Calculated properties

Task: estimate the r²SCAN+rVV10 result for Zn₄SnTe₅ (space group P3m1).
Answer: E_f -0.4 eV per atom

Q: What does DFT (LDA) give for CrV₇ (space group I4/mmm)?
A: The DOS within ~0.2 eV of EF is 1.512 states/eV per atom.

Q: What does MACE-MPA-0 (machine-learned potential) give for AlNiTa (space group P-6m2)?
A: The bulk modulus B is 185 GPa.

Q: What does DFT (PBEsol) give for Zn₅SSe₃Te (space group R3m)?
A: The conduction-band effective mass is 0.09 m_e.

Task: estimate the PET-MAD-S 1.6 (machine-learned potential) result for MgLaAg2Zn2 (space group P-3m1).
Answer: E_f -0.3 eV per atom

Q: What does DFT (PBEsol) give for In4GaAsSb4 (space group Imm2) (-1.2% biaxial strain in the (001) plane)?
A: The lowest zone-centre optic mode frequency (negative when imaginary) is 31.41 cm-1.

Q: What does hybrid DFT (HSE06) give for hexagonal ZrO (space group P-62m)?
A: The volume is 13 Å³ per atom.
Experiment gives ZrO (Fm-3m) a volume of 12.33 Å³/atom (diffraction).

Q: What does DFT (PBEsol) give for LiBSiS₄ (space group I-4)?
A: The second-order elastic constant C13 is 42.01 GPa, the second-order elastic constant C33 is 66.35 GPa, the second-order elastic constant C44 is 37.76 GPa, the polycrystalline Poisson's ratio ν (Hill average) is 0.278, the polycrystalline P-wave velocity is 5.960 km/s and the transverse sound velocity vt of the polycrystalline aggregate is 3.308 km/s.

Task: estimate the r²SCAN+D3(BJ)+SOC result for K2TlTaSe4 (space group I-42m) (-2.4% biaxial strain in the (001) plane).
Answer: calculated lowest direct bandgap 2.256 eV

Task: estimate the DFT (r2SCAN) result for GeS2 (space group I-42d) (-1.5% biaxial strain in the (001) plane) (remark: without LO-TO splitting).
Answer: maximum zone-center phonon frequency (no LO-TO splitting) 403 cm-1

Q: What does DFT (PBEsol) give for Al₂Co₃V (space group P4/mmm)?
A: The DOS within ~0.2 eV of EF is 0.732 states/eV per atom, the degree of spin polarisation around EF is 65.82 %, the shear modulus (VRH average) is 89.97 GPa, the E_VRH is 234.3 GPa, the second-order elastic constant C11 is 252.9 GPa and the second-order elastic constant C12 is 159.9 GPa.

Q: What does SOGGA11 give for NbAs (space group I4₁md) (-1.2% isotropic strain within the (100) plane)?
A: The lowest zone-centre optic mode frequency (negative when imaginary) is 141.7 cm-1.